Simulation summary

La2O3 (space group P6/mmm), (0001) biaxial strain, ε = -1% by DFT (PBEsol) (remark: without LO-TO splitting) -> highest phonon wavenumber at q = 0 (without LO–TO splitting) 574 cm-1 [measured: unstrained La2O3 (P-3m1): highest zone-centre phonon 408 cm⁻¹ (single crystal, Raman spectroscopy)]
Ga2InN3 (space group P63mc), -1.5% biaxial strain parallel to (0001), zero out-of-plane strain by DFT (PBE) -> hole conductivity effective mass (directional harmonic mean) 0.267 m₀, total energy per atom referenced to zero strain 6.884 meV per atom, mean in-plane stress σ∥ (positive = tensile) -5.640 GPa
Cd3Se2Te (space group P63mc) by r2SCAN+D4 -> computed direct gap Eg,dir 0.603 eV
double perovskite LiSr2ReO6 (space group Fm-3m) by r2SCAN meta-GGA -> computed direct gap Eg,dir 2.207 eV
Li8S3O (space group Pm-3m), +0.75% biaxial strain in the (001) plane by DFT (PBEsol) -> electron band mass 0.46 m₀
Fe3Mn (space group P-6m2) by DFT (PBE) (remark: doubtful) -> ⟨vF⟩ 3.308 10⁵ m/s
zinc-blende GeSi (space group F-43m) by HSE03 -> computed direct gap Eg,dir 2.053 eV
CaF8Fe2 (space group I422) by PBE+U -> maximum local spin moment 4.410 μB
MoSe8W3 (space group P-6m2), (0001) biaxial strain, ε = +1% by DFT (PBEsol) -> electron band mass 0.51 m₀
Co3Cu (space group Pmmm) by DFT (PBEsol) -> density ρ 9.394 g/cm3, mean nearest-neighbour distance 2.420 Å, lattice parameter a 2.455 Å, unit-cell edge length b 3.519 Å, cell length c 4.919 Å, ⟨dNN⟩ (Cu site, 12-fold coordination) 2.480 Å
AsGaMo6 (space group Pm-3), (001) biaxial strain, ε = +2% by DFT-LDA (remark: doubtful) -> electronic DOS in a window of about ±0.2 eV centered on the Fermi energy 0.490 states/eV per atom
CoNiRuSi6 (space group P3m1), at 3 GPa by BLYP -> electronic DOS in a window of about ±0.2 eV centered on the Fermi energy 0.348 states/eV per atom
Pb3CGe2 (space group P3m1) by DFT (PBEsol) -> elastic modulus C33 92.52 GPa, elastic modulus C44 19.76 GPa
BC2V (space group R3m) by revPBE (remark: doubtful: it includes the strain energy of another functional's geometry) -> formation energy from the elements 0.37 eV per atom
NbS2 (space group P-3m1) by PBE+D3(BJ) -> electronic DOS in a window of about ±0.2 eV centered on the Fermi energy 0.539 states/eV per atom, ⟨vF⟩ 4.864 10⁵ m/s, VRH shear modulus G 41.46 GPa, E_VRH 98.57 GPa, elastic modulus C11 175.8 GPa, elastic modulus C12 33.24 GPa
GaMg3O6Sc (space group R3m), +1.5% shear deformation between [1-100] and [0001] by DFT (PBEsol) -> hole conductivity effective mass (directional harmonic mean) 1.211 m₀, total energy per atom referenced to zero strain 0.454 meV per atom, τ 0.840 GPa